Ba₂SrAsN (Ama2); HSE06; calculated band gap 1.6 eV
monoclinic germanium monophosphide; HSE06; calculated band gap 1.1 eV [observed: band gap = 0.9 eV]